We ran GGA-PBEsol on NdGa3 (Pm-3m) and found that its unit-cell parameter a is 4.260 angstrom, its volumetric mass density is 7.593 g/cm^3 and its mean nearest-neighbour distance is 3.012 angstrom.
We ran GGA-PBE on Cu (copper) and found that its volumetric mass density is 8.730 g/cm^3, its mean nearest-neighbour distance is 2.576 angstrom, its unit-cell parameter a is 3.643 angstrom and its avg. NN distance at the Cu site (12 neighbors) is 2.576 angstrom. As measured, Cu (Fm-3m) has a density of 8.92 g/cm³ (fcc, 298 K) and a = 3.61 Å (cubic).
We ran GGA-PBEsol on a sheet of SnSSe (+1.2% biaxial strain in its plane) and found that its lowest zone-center optical phonon frequency (negative if imaginary) is 132.7 1/cm.
When ReWS4 (P-3m1) (on the lattice of TaWS4) is calculated with PBE+D3(BJ), the total magnetic moment per atom is 0.1 μ_B/atom.
We ran r²SCAN on trigonal MnFe₂ (P3̄m1) and found that its lowest zone-center optical phonon frequency (negative if imaginary) is 147.1 1/cm.
When monoclinic BiSbSeTe₂ (Cm) is calculated with PBE+D3(BJ), the volumetric mass density is 7.184 g/cm^3 and the mean nearest-neighbour distance is 3.016 angstrom.
We ran WC on cubic CaBi₃ (Pm3̄m) and found that its calculated E_g is 0.0 eV. Measurements on it find a band gap of 0 eV (a metal, no gap).
We ran HSE06@PBE on rhombohedral indium monoselenide (-3% uniaxial strain parallel to [0001]) (remark: doubtful: a single step from semilocal orbitals may not be sound here) and found that its calculated E_g is 0.4 eV. When unstrained InSe (rhombohedral, R3m) is measured, the band gap is 1.32 eV (indirect).
When rhombohedral BiTiAl₂O₆ (R3) is calculated with PET-OMat-S (machine-learned potential), the lowest zone-center optical phonon frequency (negative if imaginary) is 123.5 1/cm.
We ran LDA on inverse perovskite Sc₃AlC (remark: doubtful) and found that its average DOS within approximately ±0.2 eV of the Fermi level is 0.227 states/eV per atom.
We ran r²SCAN on Heusler MnCo₂Ge and found that its average DOS within approximately ±0.2 eV of the Fermi level is 0.315 states/eV per atom, its average electron speed at the Fermi level is 5.490 10⁵ m/s, its spin polarisation near the Fermi level is 79.68 % and its highest spin moment of any atom is 3.176 Bohr magnetons. Measurements on it find an ordered moment of 3.6 μB (L21, for Mn).
We ran PBE+D3 on LiI (Fm-3m) and found that its volume is 26 A^3/atom. When it is measured, the volume is 27.00 Å³/atom (diffraction).
When trigonal Fe₃Co₄Ni₂Si₃ (P3̄m1) (under biaxial strain of +2% in the (0001) plane) is calculated with GGA-PBE, the total magnetic moment per atom is 1.2 μ_B/atom.
We ran GGA-PBE on AgInSeTe (I212121) and found that its volume is 32 A^3/atom.
When Nb2MnCo3 (P63/mmc) is calculated with PET-OMat-S (machine-learned potential), the volume is 13 A^3/atom.
When orthorhombic HfSiO₄ (hafnium silicate) (Ima2) (uniaxial [100] strain of +1%, laterally clamped) is calculated with GGA-PBE, the calculated direct band gap is 4.526 eV.